Formula	Space group	System	Method	Remark	Result	measured
ordered Ta0.75Nb0.25N	P-6m2, no. 187	-	HSE06 hybrid DFT	doubtful: it includes the strain energy of another functional's geometry	formation energy -1.3 eV/atom	-
Hg3TeS2	C2, no. 5	at the lattice parameters of Cd3TeS2	DFT (PBEsol)	-	calculated band gap 0.6 eV	-
TlAuYLi	F-43m, no. 216	-	DFT (PBEsol)	without LO-TO splitting	highest zone-center phonon 305 cm-1	-
CdPt4	R-3m, no. 166	-	DFT (PBEsol)	-	volume 16 Å³/atom	-
Zn4CdMgSe2Te4	C222, no. 21	+2.4% shear deformation between [100] and [010]	r2SCAN meta-GGA	without LO-TO splitting	highest zone-center phonon 288 cm-1	-
NiSi	P63/mmc, no. 194	-	r2SCAN meta-GGA	-	volume 13 Å³/atom	NiSi (Pnma): volume 12.15 Å³/atom (diffraction)
Si2Ge3	Imma	-	r2SCAN meta-GGA	-	formation energy 0.0 eV/atom	-
ScHg2CuSe4	I-4, no. 82	-	r2SCAN meta-GGA	-	density 6.420 g/cm³; mean distance to the nearest neighbour 2.503 Å; lattice constant a 5.994 Å; lattice constant c 11.89 Å; mean distance from the Sc site to its 4 nearest neighbours 2.585 Å	-
ordered ZnS0.5Te0.5	P3m1, no. 156	uniaxially strained by +3% along [11-20], zero transverse strain	LMBJ	-	calculated band gap 1.7 eV	unstrained ZnS0.5Te0.5 (alloy): band gap 2.36 eV
Sc2O3	Immm, no. 71	at the lattice parameters of Ti2O3	HSE06 hybrid DFT	-	calculated band gap 4.8 eV	unstrained Sc2O3 (Ia-3): band gap 5.7 eV
Mg4Si3GeN8	P1, no. 1	-	DFT (PBEsol)	-	static dielectric constant 9	-
Al7Cu	P4/mmm, no. 123	-	vdW-DF	doubtful	density of states within about 0.2 eV of the Fermi level 0.369 states/eV per atom	-